* DyInI3Br (space group P21/c, monoclinic): hybrid DFT (HSE06) (remark: 4f levels left out) computed minimum direct energy gap 3.22 eV, bandgap calculated with spin–orbit coupling (SOC) 3.14 eV
* ilmenite silver antimonate: DFT (r2SCAN) ε_s 10.4
* ordered In0.8Ga0.2N (space group I-4, tetragonal), (120) facet: r2SCAN+rVV10 surface energy per unit area 1.79 J m⁻²
* SbOCl (space group I41/a): r2SCAN+rVV10 mass density 3.07 g/cm³, formation energy with respect to competing phases 104 meV atom⁻¹, cohesive energy 3.55 eV/atom [observed: SbOCl (P21/c): density 4.31 g/cm³ (directly measured density)]
* CaLa3Rh4O14 (space group R-3m, rhombohedral): DFT (r2SCAN) (remark: the magnetic order is undecided) net spin moment 0.23 μB per atom
* ZnBe3Se4 (space group I-42m, tetragonal): r2SCAN+rVV10 net spin moment 0.00 μB per atom
* Sr8MnGe (space group P4/nmm, tetragonal): DFT (r2SCAN) average volume per atom 47.3 Å3/atom
* CaBeSi (space group P63/mmc), (11-24) surface: DFT (r2SCAN) work function Φ 3.67 eV
* TiNb6MoC8 (space group Fm-3m): DFT (r2SCAN) rigidity modulus 217 GPa, E-modulus 528 GPa
* K2Na2BeP2 (space group C2/m, monoclinic), temperature: 300: Boltzmann equation in r2SCAN avg. lattice thermal conductivity (LTC) at 300 K with the r2SCAN meta-GGA 1.9 W/m-K, smallest eigenvalue of the κ_L tensor at 300 K (r2SCAN-BTE) 1.58 W/m-K, lattice thermal conductivity anisotropy ratio κ_max/κ_min at 300 K (BTE, r2SCAN) 1.40, average phonon broadening relative to mode frequency at 300 K from the BTE with the r2SCAN functional 3.80 %, wave-like tunneling fraction of the lattice thermal conductivity at 300 K from the Boltzmann transport equation with r2SCAN 9.00 %
* aluminum antimonide (AlSb): DFT (r2SCAN) computed Kane energy E_P of the lowest direct interband transition 17.59 eV
* zinc germanium nitride (ZnGeN2) (space group Pna21, orthorhombic), temperature: 300: Boltzmann equation in PET-MAD, on a structure that the potential relaxed and DFT didn't mean phonon thermal conductivity κ_ph at 300 K from the Peierls-Boltzmann equation with a learned interatomic potential 67.32 W/m-K, BTE-calculated κ_latt in the direction of easiest heat flow at 300 K (ML interatomic potential) 70.44 W/m-K, lattice thermal conductivity along the least conductive direction at 300 K (BTE, machine-learned potential) 63.80 W/m-K, κ_L,max/κ_L,min at 300 K (MLIP, BTE) 1.10, mean lattice contribution to the thermal conductivity at 300 K with all elements monoisotopic (Boltzmann equation, machine-learnt potential) 73.48 W/m-K, average phonon linewidth-to-frequency ratio at 300 K from the Boltzmann transport equation with a machine-learned interatomic potential 0.70 %
* L12 Mg3In (space group Pm-3m, cubic): DFT (r2SCAN) average volume per atom 22.2 Å3/atom
* ThAsS (space group P4/nmm, tetragonal): r2SCAN+rVV10 average volume per atom 22.3 Å3/atom
* Sr2CaAlO4F (space group Fmmm, orthorhombic): hybrid DFT (HSE06) computed band gap 6.10 eV
* yttrium oxybromide (YOBr) (space group P4/nmm, tetragonal): DFT (r2SCAN) average volume per atom 21.1 Å3/atom
* Mg3PbO (space group Pm-3m, cubic), temperature: 300, bands: hse06: Boltzmann transport at a constant relaxation time (r2SCAN's bands fitted to HSE06's, with spin-orbit coupling) undoped Seebeck coefficient at 300 K 21 μV K⁻¹
* Ba15O14 (space group Fmmm, orthorhombic): r2SCAN, from the optical spectrum conduction-electron plasma energy 1.92 eV
* Hg2GeSe4 (space group I-4, tetragonal), (001) facet: r2SCAN+rVV10 surface energy per unit area 0.38 J m⁻²
* ilmenite NaSbO3 (space group R-3): DFT (r2SCAN) average volume per atom 12.9 Å3/atom [observed: volume 12.92 Å³/atom (diffraction)]
* CaMnBi2 (space group P4/nmm): r2SCAN+rVV10 largest site-resolved magnetic moment 4.24 Bohr magnetons, saturation magnetic polarisation J_s 0.00 T, abs(P(E_F)) 0.00 %, energy of the lowest non-ferromagnetic order relative to the ferromagnetic state -262 meV per magnetic atom [observed: ordered moment 3.68 μB (single crystal, for Mn, 50 K, single-crystal neutron diffraction)]
* Fe8NiPd3 (space group P4/mmm, tetragonal): DFT (r2SCAN) net spin moment 2.12 μB per atom
* Zr3B4Se (space group R-3m, rhombohedral): DFT (r2SCAN) average volume per atom 12.5 Å3/atom
* Lu2Mg2BeHfTi2O12 (space group I41/acd, tetragonal): DFT (r2SCAN) rigidity modulus 77 GPa, E-modulus 201 GPa